Calculations on monoclinic NO2 (P21/c) (at 2 GPa) with rVV10 yield a volume of 11.4 Å³ per atom. Experimentally, NO2 (P21/c) at ambient pressure has a volume of 13.54 Å³/atom (228 K, diffraction).
Calculations on GeSi3 (P2/m, no. 10) with optPBE-vdW yield a highest Γ-point phonon frequency of the simulation cell of 484.5 1/cm.
Calculations on L12 FePd3 (pressurized to 5 GPa) with DFT (r2SCAN) (remark: without LO-TO splitting) yield an ω_max(Γ) of 232 1/cm.
Calculations on HfN4NbTi2 (P3m1, no. 156) with revTPSS yield a mean density of states in a window of roughly ±0.2 eV centred on EF of 0.449 states/eV per atom.
With DFT (r2SCAN), we obtain for Au6HgPd (I4/mmm, no. 139) (remark: doubtful) a mean density of states in a window of roughly ±0.2 eV centred on EF of 0.301 states/eV per atom.
Calculations on K2Mg2SbBi (P4mm) with DFT (PBEsol) yield a VRH shear modulus G of 14.28 GPa, an isotropic Young's modulus in the Voigt–Reuss–Hill (VRH) scheme of 35.47 GPa, a single-crystal elastic constant C11 of 53.21 GPa, a single-crystal elastic constant C12 of 7.29 GPa and a single-crystal elastic constant C13 of 13.15 GPa.
Calculations on Si5Sn (P3m1, no. 156) (lattice fixed to that of GeSi5) with hybrid DFT (HSE06) (remark: doubtful) yield a calculated VBM–CBM gap of 0.34 eV.
Calculations on Al2PtRh (I4/mmm, no. 139) with mBEEF yield a formation energy of -1.23 eV atom⁻¹.
With HSE06+D3(BJ), we obtain for Pt3SSe2Te3 (P3m1, no. 156) (uniaxial strain ε = +1% along [1-100]) a calculated VBM–CBM gap of 0.00 eV.
Calculations on Ga2IrRu (Fm-3m, no. 225) with LAK yield a calculated VBM–CBM gap of 0.00 eV.
Calculations on Ge2Si (Pnnm, no. 58) with hybrid DFT (HSE06) yield a calculated VBM–CBM gap of 0.00 eV.
Calculations on BGaP4Y2 (Pm, no. 6) with DFT (r2SCAN) yield a mean density of states in a window of roughly ±0.2 eV centred on EF of 0.157 states/eV per atom.
Calculations on ScGaAl2N4 (P3m1) (-0.5% uniaxial strain along [0001]) with DFT (PBEsol) yield a softest optical mode frequency at q = 0 (negative if unstable) of 114.2 1/cm, an average lattice thermal conductivity at 300 K of 68.31 W/(m·K), a lattice thermal conductivity κ⊥ (normal to c) at 300 K of 86.70 W/(m·K), a lattice thermal conductivity parallel to c (300 K) of 31.54 W/(m·K) and an isotropic average of the lattice thermal conductivity tensor at 300 K in the absence of isotopic disorder of 69.81 W/(m·K).
Calculations on Sn2Cd3SSe4 (R3m) with vdW-DF2 yield a volume of 27.4 Å³ per atom.
Calculations on BeSe (P42/mnm, no. 136) (uniaxial strain ε = -1% along [001]) with DFT (r2SCAN) yield an energy relative to the unstrained structure of 0.834 meV per atom and a uniaxial stress (tension positive) of -1.442 GPa.
Calculations on Br6Li2PbSn (Pm, no. 6) with DFT (PBEsol) yield a direction-averaged hole mass mh (harmonic mean) of 2.081 m_0, a VRH shear modulus G of 3.87 GPa, an isotropic Young's modulus in the Voigt–Reuss–Hill (VRH) scheme of 10.27 GPa, a highest Γ-point phonon frequency of the simulation cell of 336.6 1/cm, an energy of mixing ΔE_mix (reference states: LiSnBr3 and LiPbBr3, both in space group P21/m) of 0.322 meV per atom and a Poisson's ratio (Voigt–Reuss–Hill average) of 0.327.
With hybrid DFT (HSE06), we obtain for inverse perovskite InNTi3 (+1% (001) biaxial strain) a calculated VBM–CBM gap of 0.00 eV.
Calculations on F8NbTa (Cmmm, no. 65) with r2SCAN+D3(BJ) (remark: doubtful) yield a cell length b of 7.880 Å.
Calculations on Au2MgSSe3Si (Cm, no. 8) with DFT (r2SCAN) (remark: doubtful) yield a mean high-frequency relative permittivity of 7.800 and an isotropically averaged refractive index n(λ → ∞) of 2.793.
With DFT (r2SCAN), we obtain for Ca2Cl2HgO2 (C2/m, no. 12) a calculated smallest valence-to-conduction band gap at the same k-point of 4.052 eV.
Calculations on CuGa3P2S2 (P-4m2, no. 115) with DFT (PBEsol) yield a softest optical mode frequency at q = 0 (negative if unstable) of 72.81 1/cm.
With r2SCAN+SOC, we obtain for Au2MgTi (P63/mmc, no. 194) (lattice fixed to that of MgScAu2) a mean density of states in a window of roughly ±0.2 eV centred on EF of 0.677 states/eV per atom.
With DFT (r2SCAN), we obtain for MgCd5S6 (Cm) (-2.4% biaxial strain in the (010) plane) a maximum distance from Cd to its first-shell neighbors of 2.539 Å and an ε⊥ (normal to the (010) plane) of 2.537 %.
With r2SCAN+rVV10, we obtain for Ca2NiRh3 (R-3m, no. 166) (uniaxial strain ε = -1% along [1-100]) a mean density of states in a window of roughly ±0.2 eV centred on EF of 0.808 states/eV per atom, an energy relative to the unstrained structure of 0.842 meV per atom and a uniaxial stress (tension positive) of -1.582 GPa.